Calculated properties

cubic hafnium oxide (Fm-3m, cubic) / vdW-DF-cx+U / Voigt-Reuss-Hill Poisson ratio ν_VRH: 0.307 / longitudinal wave velocity of the polycrystalline aggregate: 6.244 km/s / vt (polycrystal): 3.294 km/s / Debye temperature from elastic constants: 498.7 K [observed: HfO2 (P21/c): Debye temperature = 484 K (polycrystal, from elastic constants, from sonic-resonance elastic moduli); HfO2 (phase not stated): Poisson's ratio = 0.2]
rubidium cadmium fluoride (Pm-3m, cubic), lattice parameters set to RbMnF3 values / SevenNet-0 (machine-learned potential) / Voigt-Reuss-Hill Poisson ratio ν_VRH: 0.378 / longitudinal wave velocity of the polycrystalline aggregate: 5.083 km/s / vt (polycrystal): 2.255 km/s / Debye temperature from elastic constants: 300.0 K [observed: unstrained RbCdF3 (cubic perovskite, Pm-3m): longitudinal speed of sound = 4.387 km/s (298 K, Hill average of single-crystal elastic constants, ultrasonic pulse), transverse speed of sound = 2.274 km/s (298 K, Hill average of single-crystal elastic constants, ultrasonic pulse); unstrained RbCdF3 (perovskite (cubic), Pm-3m): Poisson's ratio = 0.316 (298 K, Hill average from single-crystal constants, ultrasonic pulse), Debye temperature = 294.5 K (298 K, from elastic constants, from room-temperature elastic constants, Hill average)]
B3 aluminum phosphide / DFT-LDA / Voigt-Reuss-Hill Poisson ratio ν_VRH: 0.277 / hardness (Vickers, empirical estimate): 7.100 GPa / longitudinal wave velocity of the polycrystalline aggregate: 7.988 km/s / vt (polycrystal): 4.438 km/s / Debye temperature from elastic constants: 540.7 K [observed: Vickers hardness = 9.4 GPa (zincblende), Debye temperature = 687 K (300 K)]
fluorite-type SnO2 (Fm-3m) / r2SCAN meta-GGA / Voigt-Reuss-Hill Poisson ratio ν_VRH: 0.365 [observed: SnO2 (P42/mnm): Poisson's ratio = 0.29 (298 K)]
PbSrTi2O6 (Fm-3m, cubic), lattice parameters set to BaSrTi2O6 values / DFT-LDA / Voigt-Reuss-Hill Poisson ratio ν_VRH: 0.255 / longitudinal wave velocity of the polycrystalline aggregate: 6.905 km/s / vt (polycrystal): 3.959 km/s / Debye temperature from elastic constants: 572.8 K
rock-salt KCl (Fm-3m) / PBE+D3 / Voigt-Reuss-Hill Poisson ratio ν_VRH: 0.253 / longitudinal wave velocity of the polycrystalline aggregate: 3.812 km/s / vt (polycrystal): 2.191 km/s / Debye temperature from elastic constants: 226.9 K [observed: Poisson's ratio = 0.28 (298 K, adiabatic, Hill average of single-crystal elastic constants, ultrasonic), longitudinal speed of sound = 3.946 km/s (rock salt, 298 K, Hill average from single-crystal elastic constants, ultrasonic pulse), transverse speed of sound = 2.182 km/s (rock salt, 298 K, Hill average from single-crystal elastic constants, ultrasonic pulse), Debye temperature = 230 K (low-temperature value)]
ordered Zn0.75Cd0.25Te (P-43m, cubic) / DFT-LDA / Voigt-Reuss-Hill Poisson ratio ν_VRH: 0.334 / longitudinal wave velocity of the polycrystalline aggregate: 3.683 km/s / vt (polycrystal): 1.840 km/s / Debye temperature from elastic constants: 199.8 K
Zr3Al (Pm-3n) / DFT (PBEsol) / Voigt-Reuss-Hill Poisson ratio ν_VRH: 0.297 / longitudinal wave velocity of the polycrystalline aggregate: 5.321 km/s / vt (polycrystal): 2.862 km/s / Debye temperature from elastic constants: 347.2 K
LaGa3 (Pm-3m, cubic) / PET-OMat-S (machine-learned potential) / Voigt-Reuss-Hill Poisson ratio ν_VRH: 0.295 / longitudinal wave velocity of the polycrystalline aggregate: 3.898 km/s / vt (polycrystal): 2.101 km/s / Debye temperature from elastic constants: 247.5 K
cadmium selenide (P3_221, trigonal) / PBE+D3(BJ) (remark: doubtful) / Voigt-Reuss-Hill Poisson ratio ν_VRH: 0.197 [observed: CdSe (P63mc): Poisson's ratio = 0.37]
ordered Zn0.25Cd0.75S (P-43m, cubic) / WC / Voigt-Reuss-Hill Poisson ratio ν_VRH: 0.363 / longitudinal wave velocity of the polycrystalline aggregate: 4.513 km/s / vt (polycrystal): 2.092 km/s / Debye temperature from elastic constants: 245.0 K
lead titanate (Pm-3m, cubic), under 5 GPa / rVV10 / Voigt-Reuss-Hill Poisson ratio ν_VRH: 0.283 / longitudinal wave velocity of the polycrystalline aggregate: 6.388 km/s / vt (polycrystal): 3.515 km/s / Debye temperature from elastic constants: 505.9 K [observed: PbTiO3 (phase not stated) at ambient pressure: Poisson's ratio = 0.2 (approximate, ceramic with PbTiO3 main phase); PbTiO3 (P4mm) at ambient pressure: Debye temperature = 337 K (polycrystal, calorimetric, specific heat)]
cubic cadmium sulfide (F-43m, cubic) / DFT (PBE) / Voigt-Reuss-Hill Poisson ratio ν_VRH: 0.354 / longitudinal wave velocity of the polycrystalline aggregate: 4.093 km/s / vt (polycrystal): 1.946 km/s / Debye temperature from elastic constants: 219.9 K [observed: CdS (P63mc): Poisson's ratio = 0.364 (isotropic average of measured elastic constants), longitudinal speed of sound = 4.5 km/s (single crystal, 300 K, piezoelectrically active mode); CdS (hexagonal, class 6mm, P63mc): transverse speed of sound = 1800 m/s (piezoelectrically stiffened shear mode v4D); CdS (wurtzite, P63mc): Debye temperature = 219 K (0 K)]
face-centered cubic silver / DFT-LDA / Voigt-Reuss-Hill Poisson ratio ν_VRH: 0.374 / longitudinal wave velocity of the polycrystalline aggregate: 4.135 km/s / vt (polycrystal): 1.856 km/s / Debye temperature from elastic constants: 247.2 K [observed: Poisson's ratio = 0.367 (fcc), longitudinal speed of sound = 3.6 km/s (isotropic), transverse speed of sound = 1.6 km/s (isotropic), Debye temperature = 215 K (fcc, 298 K)]
vacancy-ordered double perovskite cesium hexachloroplumbate(IV) / DFT-LDA / Voigt-Reuss-Hill Poisson ratio ν_VRH: 0.286 / longitudinal wave velocity of the polycrystalline aggregate: 2.713 km/s / vt (polycrystal): 1.486 km/s / Debye temperature from elastic constants: 161.6 K
cubic perovskite CaMoO3 (Pm-3m) / DFT (PBE) / Voigt-Reuss-Hill Poisson ratio ν_VRH: 0.347 / longitudinal wave velocity of the polycrystalline aggregate: 7.403 km/s / vt (polycrystal): 3.584 km/s / Debye temperature from elastic constants: 519.0 K
ordered Sn0.875Ge0.125 (P-43m, cubic) / DFT (PBE) / Voigt-Reuss-Hill Poisson ratio ν_VRH: 0.263 / hardness (Vickers, empirical estimate): 3.278 GPa / longitudinal wave velocity of the polycrystalline aggregate: 3.539 km/s / vt (polycrystal): 2.007 km/s / Debye temperature from elastic constants: 203.5 K
YGa3 (Pm-3m, cubic) / r2SCAN meta-GGA / Voigt-Reuss-Hill Poisson ratio ν_VRH: 0.259 / longitudinal wave velocity of the polycrystalline aggregate: 4.457 km/s / vt (polycrystal): 2.544 km/s / Debye temperature from elastic constants: 314.6 K
rock-salt scandium nitride (Fm-3m, cubic) / r²SCAN+rVV10 / Voigt-Reuss-Hill Poisson ratio ν_VRH: 0.187 / longitudinal wave velocity of the polycrystalline aggregate: 10.18 km/s / vt (polycrystal): 6.317 km/s / Debye temperature from elastic constants: 921.6 K [observed: Debye temperature = 721 K]
LuIn3 (Pm-3m, cubic) / DFT (PBE) / Voigt-Reuss-Hill Poisson ratio ν_VRH: 0.316 / longitudinal wave velocity of the polycrystalline aggregate: 3.080 km/s / vt (polycrystal): 1.597 km/s / Debye temperature from elastic constants: 182.6 K [observed: Debye temperature = 151 K (AuCu3 type, single crystal, Bloch-Grüneisen fit to resistivity)]
Bi3GaBr3 (Pm-3m) / DFT (PBE) / Voigt-Reuss-Hill Poisson ratio ν_VRH: 0.389
zinc-blende Si0.5Ge0.5 (F-43m, cubic) / DFT (PBEsol) (remark: doubtful) / Voigt-Reuss-Hill Poisson ratio ν_VRH: 0.220
antiperovskite Sc3BIn (Pm-3m) / DFT (PBEsol) / Voigt-Reuss-Hill Poisson ratio ν_VRH: 0.219 / longitudinal wave velocity of the polycrystalline aggregate: 6.038 km/s / vt (polycrystal): 3.620 km/s / Debye temperature from elastic constants: 439.6 K
Sr6N2BiAs (Fm-3m, cubic) / r2SCAN meta-GGA / Voigt-Reuss-Hill Poisson ratio ν_VRH: 0.175 / longitudinal wave velocity of the polycrystalline aggregate: 4.565 km/s / vt (polycrystal): 2.866 km/s / Debye temperature from elastic constants: 311.0 K